{"formula": "c-BAs", "case": "-0.8% uniaxial strain along [110]", "xc": "DFT (r2SCAN)", "remark": "without LO-TO splitting", "highest-frequency Γ mode without LO–TO splitting [cm⁻¹]": 708, "expt.": "unstrained BAs (zinc blende, F-43m): highest zone-centre phonon = 698 cm⁻¹ (single crystal, 294 K, Raman spectroscopy)"}
{"formula": "In3Ga2AlN6", "sg": "Pmm2", "xc": "hybrid DFT (HSE06)", "calculated minimum vertical band gap [eV]": 1.629}
{"formula": "TaIrAl", "sg": "I4mm", "xc": "DFT-PBEsol", "ρ0λ averaged over transport directions [10⁻¹⁶ Ω m²]": 11.20, "resistivity–mean free path product in the basal plane [10⁻¹⁶ Ω m²]": 11.82, "ρ0 × λ (∥ c) [10⁻¹⁶ Ω m²]": 10.13, "νH": 0.278, "polycrystalline P-wave velocity [km s⁻¹]": 5.075, "transverse sound velocity vt of the polycrystalline aggregate [km s⁻¹]": 2.814}
{"formula": "tetragonal AgCu₂AsTe₄", "sg": "I-42m", "xc": "DFT (r2SCAN)", "atomic volume [Å3/atom]": 28.0}
{"formula": "Zr2S3Se", "sg": "P3m1", "xc": "TASK", "calculated bandgap energy [eV]": 0.60}
{"formula": "TlCoCl3", "sg": "P63/mmc", "xc": "DFT-PBEsol", "average DOS within approximately ±0.2 eV of the Fermi level [states/eV per atom]": 0.858, "spin polarization around the Fermi energy [%]": -87.78, "maximum site-projected spin moment [μB]": 2.431}
{"formula": "La4Se3SCl4", "sg": "Pm", "case": "+2.4% biaxial strain in the (001) plane", "xc": "DFT-PBEsol", "remark": "doubtful", "static dielectric constant": 21.7}
{"formula": "tetragonal CaHfSb", "sg": "P4/nmm", "xc": "hybrid DFT (HSE06)", "atomic volume [Å3/atom]": 26.2}
{"formula": "hexagonal LaPtSn", "sg": "P-6m2", "case": "-3.6% biaxial strain in the (11-20) plane", "xc": "DFT (LDA)", "average DOS within approximately ±0.2 eV of the Fermi level [states/eV per atom]": 0.470, "⟨vF⟩ [10⁵ m/s]": 4.465, "average of the two in-plane principal stresses (tension taken as positive) [GPa]": -5.153}
{"formula": "triclinic Pd₂In", "sg": "P-1", "xc": "HSEsol", "average DOS within approximately ±0.4 eV of the Fermi level [states/eV per atom]": 0.242}
{"formula": "rhombohedral ordered K₀.₅Na₀.₅BaBr₃", "sg": "R3", "case": "+1.5% biaxial strain in the (0001) plane", "xc": "optPBE-vdW", "atomic volume [Å3/atom]": 40.2}
{"formula": "triclinic ordered ZnSn₀.₅Si₀.₅As₁.₅P₀.₅", "sg": "P1", "xc": "DFT (r2SCAN)", "remark": "doubtful", "average electron effective mass [m₀]": 0.10}
{"formula": "tetragonal PbTiO₃", "sg": "P4mm", "case": "-2% uniaxial strain along [100]", "xc": "mBEEF", "calculated minimum vertical band gap [eV]": 3.167}
{"formula": "cubic ordered Mg₀.₂₅Hg₀.₇₅S", "sg": "P-43m", "xc": "r2SCAN+rVV10", "formation energy per atom [eV per atom]": -0.58}
{"formula": "tetragonal NaBeAs", "sg": "P4/nmm", "xc": "DFT-PBEsol", "static dielectric constant": 13.6}
{"formula": "hexagonal NaBC", "sg": "P6₃/mmc", "xc": "RPA@r2SCAN", "formation energy per atom [eV per atom]": -0.14}